Simulation summary

According to r²SCAN, CuHgH2F6 [P21/c] has a hole mass (at 21° from [101]) of 44 m_e.

At the r²SCAN level, CaGdAgS3 [C2/m, #12] shows an energy of formation of -1.79 eV/atom.

According to r2SCAN+rVV10, Y8RhGe3Te4 [R-3m, #166] has an electrons per atom (filled shells, Ge 4p) of 3.3, a band centre from the Fermi level (filled shells, Ge 4p) of -1.69 eV, an electrons per atom (filled shells, Te 5s) of 1.7, a band centre from the Fermi level (filled shells, Te 5s) of -12.04 eV, an electrons per atom (filled shells, Te 5p) of 4.6 and a band centre from the Fermi level (filled shells, Te 5p) of -3.68 eV.

At the r2SCAN+rVV10 level, C6H10N6O4 [P-1] shows an energy above hull of 60 meV/atom, a cohesive energy of 4.74 eV/atom and a density of 1.74 g/cm³.

According to r²SCAN, ScMn2B4 [Immm, #71] has an interband ε2 (0.5 eV) of 45, an interband ε2 (0.75 eV) of 28, an interband ε2 (1 eV) of 23, an interband ε2 (1.25 eV) of 21, an interband ε2 (1.5 eV) of 20 and an interband ε2 (2 eV) of 22.

According to r²SCAN, NbSn2 [Fddd, #70] has a plasma frequency of 3.18 eV, a rms Fermi velocity of 4.09 ×10⁵ m/s, a resistivity times mean free path of 21.6 ×10⁻¹⁶ Ω m², a lowest plasma frequency of 2.91 eV, a highest plasma frequency of 3.52 eV and a resistivity times mean free path along best axis of 17.2 ×10⁻¹⁶ Ω m².

At the r²SCAN level, hcp yttrium trihydride [P63cm, #185] shows a volume of 9.6 Å³/atom. As measured, YH3 (P-3c1) has a volume of 9.57 Å³/atom (diffraction).

At the r2SCAN+rVV10 level, Tl6CdI2Br6 [Fm-3m, #225] shows an electron density of states mass of 1.2 m_e, an effective density of conduction states at 300 K of 3.4e+19 per cm³, a distance to the next conduction band of 0.00 eV, a hole mass of 0.52 m_e, a hole density of states mass of 1.3 m_e and an effective density of valence states at 300 K of 3.9e+19 per cm³.

At the r²SCAN level, Ba2Au6GaSi2 [R-3m] shows an absorption of a small sphere in water (400 to 700 nm) of 25 μm²/μm³ and an absorption of a small sphere in water (700 to 1350 nm) of 6.1 μm²/μm³.

According to r2SCAN+rVV10, ordered InSb0.5As0.5 [P-4m2, #115] has a colour CIELAB (L*) of 68, a colour CIELAB (a*) of 1, a colour CIELAB (b*) of 1 and a colour CIELAB (C*) of 2.

According to r²SCAN, V12Ge3As [Pmmm, #47] has an interband ε2 (0.5 eV) of 64, an interband ε2 (0.75 eV) of 42, an interband ε2 (1 eV) of 39, an interband ε2 (1.25 eV) of 47, an interband ε2 (1.5 eV) of 39 and an interband ε2 (2 eV) of 33.

At the r²SCAN level, Mg2In6Sn [C2/m, #12] shows a states at the Fermi level per eV per atom of its element (In 5s) of 0.13, a states at the Fermi level per eV per atom of its element (In 5p) of 0.35, a states at the Fermi level per eV per atom of its element (Sn 5s) of 0.072 and a states at the Fermi level per eV per atom of its element (Sn 5p) of 0.53.

At the r²SCAN level, MnFe2CoP2 [Pmc21] shows an electrons per atom (filled shells, P 3p) of 3.8 and a band centre from the Fermi level (filled shells, P 3p) of -5.68 eV.

According to r²SCAN, Ca3NiAu [C2/m, #12] has a mean Bader charge (Ca) of 1.18 e, a mean Bader charge (Ni) of -1.57 e and a mean Bader charge (Au) of -1.99 e.

According to r²SCAN, Ag5ZnGa8 [I-4] has an absorption of a small sphere in water (400 to 700 nm) of 8.2 μm²/μm³ and an absorption of a small sphere in water (700 to 1350 nm) of 1.8 μm²/μm³.

At the r²SCAN level, Ag3Au6Al [P21/m, #11] shows a states at the Fermi level per eV per atom of its element (Ag 4d) of 0.043, a states at the Fermi level per eV per atom of its element (Au 5d) of 0.087 and a states at the Fermi level per eV per atom of its element (Al 3p) of 0.39.